According to PBEsol, Sr2ZnN2 (I4/mmm) (+1% biaxial strain in the (100) plane) has a volume of 18.9 Å³ per atom. In experiments on unstrained Sr2ZnN2 (I4/mmm), the volume is 19.24 Å³/atom (diffraction).

At the PBEsol level, ordered ZrGe$_{0.5}$Si$_{0.5}$O$_4$ (P3, no. 143) (uniaxial strain ε = -0.75% along [11-20]) shows a mean lateral strain ε$_{lat}$ of 0.218 %.

According to PBEsol, AuBSe$_2$ (P3m1, no. 156) has a DOS near E$_F$ (about ±0.2 eV) of 0.245 states/eV per atom.

At the PBEsol level, ordered WGe$_{0.2}$Si$_{1.8}$ (Imm2, no. 44) (uniaxial strain ε = -1.2% along [010]) shows a distance from W to its farthest first-shell neighbor of 2.680 angstrom and a mean lateral strain ε$_{lat}$ of 0.247 %.

At the SevenNet-0 (machine-learned potential) level, MnO (I-4m2, no. 119) ((001) in-plane biaxial strain of +1.5%) (remark: doubtful: it relaxed to a cell whose proportions differ from the given one's by over 8%) shows a strain energy per atom of 1.449 meV per atom and an average in-plane stress (tensile positive) of 1.057 GPa.

At the r²SCAN+D3(BJ) level, Zr3Se2S4 (P-1) (-0.5% biaxial strain in the (001) plane) shows a harmonic mean of the directional hole effective masses of 0.726 m_e, a strain energy per atom of 0.640 meV per atom and an average in-plane stress (tensile positive) of -0.796 GPa.

At the rigid-ion Morse (force field) level, calcium titanate-type MgAl$_2$O$_4$ shows a structural energy difference relative to the R3m form of -13.52 meV per atom.

At the PBE level, Ba$_2$HfMnO$_6$ (P4/mmm, no. 123) (remark: not the ground state) shows a volume of 13.7 Å³ per atom.